potassium barium cadmium sulfide (K2BaCd2S4) [C2/m] was studied in GGA-PBEsol, where its calculated smallest direct gap equals 1.722 eV. MgRh2S4 [Fd-3m] (on the lattice of MnRh2S4) was studied in HSE, where its calculated smallest direct gap equals 2.182 eV. Within GW (G₀W₀@r2SCAN), strontium silver telluride (SrAg2Te2) [C2/c] is found to have a calculated smallest direct gap of 2.037 eV. Within BEEF-vdW, Pb3Zn2S2Te3 [Imm2] (at the lattice parameters of Cd3Zn2S2Te3) is found to have a calculated smallest direct gap of 0.326 eV. Within evGW@r2SCAN, copper mercury aluminum telluride (CuHg2AlTe4) [Pmn21] is found to have a calculated smallest direct gap of 0.618 eV and a median energy of the optical transitions of 3.691 eV. Hf2PtS2Se4 [Cm] (+2% uniaxial strain along [001]) was studied in DFT-LDA, where its calculated smallest direct gap equals 0.897 eV. Within HSE, Sr2LuInTe4 [P2/m] (on the lattice of Sr2LaInTe4) is found to have a calculated smallest direct gap of 1.215 eV. barium calcium silver arsenide (BaCaAg2As2) [P-3m1] (uniaxially strained by -1.5% along [11-20]) was studied in evGW0@r2SCAN (remark: doubtful), where its calculated smallest direct gap equals 0.298 eV. Sn4HfS4Se6 [P3m1] was studied in B3PW91, where its calculated smallest direct gap equals 2.249 eV. Within HSE, indium tantalum vanadium oxide (In6TaVO8) [Pmm2] (under biaxial strain of -0.8% in the (001) plane) is found to have a calculated smallest direct gap of 2.143 eV, an energy relative to the unstrained cell of 0.550 meV/atom and a mean in-plane stress, positive in tension of -0.489 GPa. Experiment gives MoO3 (orthorhombic alpha-MoO3, Pnma) a smallest direct gap of 3.2 eV (nanostructure, diffuse reflectance spectroscopy). alpha-MoO3 (under biaxial strain of -0.8% in the (100) plane) was studied in DSH, where its calculated smallest direct gap equals 4.771 eV. Within HSE, rubidium sodium bromide (Rb2Na3Br5) [C2/m] is found to have a calculated smallest direct gap of 5.173 eV.